Within r2SCAN+D3(BJ)-ATM, a neutral Ga-on-As antisite (next to 4 Al) in Ga3AlP3As (Pmm2) (32-atom cell) (remark: doubtful: the moment doesn't fit the electron count, so bands are partly filled on this k-mesh) is found to have a M_tot per cell of 1 Bohr magnetons and a maximum spin magnetic moment on a single atom of 0.188 Bohr magnetons.
Within r2SCAN, intermetallic V3Pd5 (Cmmm, No. 65) is found to have an a-axis lattice constant of 7.700 angstrom, a b-axis lattice constant of 7.814 angstrom and a unit-cell parameter c of 3.757 angstrom.
Within MACE-MPA-0+D3(BJ) (machine-learned potential), As substituting for Sb in BaSb2B2O7 (R32) (1 in 8) is found to have a substitution energy of 0.18 eV.
Within HSE06, rutile GeO2 is found to have a theoretical largest eigenvalue gap in the neighborhood of the Fermi level of 3.770 eV and a theoretical gap between the highest occupied and lowest unoccupied levels of 3.770 eV. In experiments on it, the band gap is 4.68 eV (rutile, 10 K, optical absorption).
A Cl_Se center (next to 3 Cd and 1 Hg) in ordered Cd0.75Hg0.25Se0.5Te0.5 (Pm, No. 6) (substituted fraction x = 1/8) was studied in HSE06, where its theoretical largest eigenvalue gap in the neighborhood of the Fermi level equals 0.502 eV and its theoretical gap between the highest occupied and lowest unoccupied levels equals 0.000 eV.
the ordered Mg0.25Zn0.75Rh(11-20) surface (R-3m, No. 166) (4.2 Å thick) was studied in PBEsol (remark: doubtful), where its density of states within about 0.2 eV of the Fermi energy equals 1.551 states/eV per atom.
Within r2SCAN, the intermetallic AgIn8(100) surface (I4/mmm, No. 139) (9.8 Å thick) is found to have a surface energy of 0.36 J/m2.
the intermetallic PtNi8(101) surface (I4/mmm, No. 139) (12.8 Å thick) was studied in HSE06 (remark: doubtful: it includes the strain energy of another functional's geometry), where its surface energy equals 1.45 J/m2.